formula; symmetry; system; method; result; measured
TaNbN2; P3m1; -; PBE; formation energy -0.8 eV/atom; -
F7KNiZr; Cmcm; -; PBE+U; largest spin moment on one atom 1.860 μB; -
CoGa5Hf; P4/mmm; -; PBE; density of states within about 0.2 eV of the Fermi level 0.376 states/eV per atom; -
CaFe2O4-type CaCo2O4; -; +0.5% [100] uniaxial strain; PBEsol; "energy relative to the unstrained cell 0.179 meV/atom; uniaxial stress, positive in tension 1.407 GPa"; -
Ag6AuCo5; P3m1; in the unit cell of Co5Ag6Cu; BLYP; "density of states within about 0.4 eV of the Fermi level 0.774 states/eV per atom; spin polarisation near the Fermi level -62.66 %; largest spin moment on one atom 1.761 μB"; -
ordered In0.5Al0.5N; P3m1; +1.5% [0001] uniaxial strain; PBE; "energy relative to the unstrained cell 2.268 meV/atom; uniaxial stress, positive in tension 3.941 GPa"; -
Ba2YInSe5; Cmc21; -0.5% biaxial strain in the (001) plane; HSE06@PBE; computed band gap 2.0 eV; unstrained Ba2YInSe5 (Cmc21): band gap = 2.31 eV (powder, diffuse reflectance)
ordered Ba0.5Sr0.5ZrO3; Amm2; initial space group Amm2; revPBE; computed smallest direct gap 3.565 eV; -